Simulation summary

Q: What does MACE-MPA-0+D3(BJ) (machine-learned potential) give for orthorhombic SiGeS4 (Pbcm) (periodic 2/2 multilayer)?
A: The V/N is 25 Å³ per atom.

Task: estimate the rigid-ion Morse (force field) result for tetragonal BaTiO3 (P4mm) (remark: doubtful).
Answer: V/N 13 Å³ per atom
In the lab, it shows a volume of 12.86 Å³/atom (diffraction).